First-principles data

## Rh3Te2 (Cmcm, #63)
r2SCAN results
E_form: -0.3 eV per atom

## NiVSiO5 (Cc)
r2SCAN+U results
maximum local moment m_max: 1.70 Bohr magnetons
net magnetization: 0.40 T
energy gain of the FM state over the most stable alternative spin configuration: 3 meV per magnetic atom

## LiAuF4 (C2/m)
DD-r2SCANH with spin-orbit coupling results
offset of the lowest direct gap above the band gap computed with DD-r²SCANH: 0.11 eV

## TiIrSn (C2/m, #12)
r2SCAN results
E_form: -0.7 eV per atom

## BaCuSe2 (P4/nmm, #129)
r2SCAN results
E_form: -1.1 eV per atom

## elpasolite K2LiGaF6
PBE results
calculated energy band gap: 6.2 eV

## UPdGe (Pnma, #62)
r2SCAN results
maximum local moment m_max: 2.38 Bohr magnetons
net magnetization: 0.00 T
abs(P(EF)): 0.0 %
energy gain of the FM state over the most stable alternative spin configuration: -56 meV per magnetic atom

## rhombohedral antimony(III) iodide
r2SCAN+rVV10 results
volume: 41 Å3/atom
experimental value: volume 42.20 Å³/atom (diffraction)

## ordered CoI0.75Br2.25 (R32, #155)
HSE06 results
calculated energy band gap: 2.1 eV

## GeSiO4 (R3), compare: mixture
PBEsol results
V0 (PBEsol): 19.18 Å3/atom
E_f (PBEsol): -2.236 eV per atom

## CsTl4F5 (I4)
HSE06 results
calculated energy band gap: 3.9 eV

## Zn2CoO4 (Imma, #74)
PBE results
magnetic moment: 0.0 μB/atom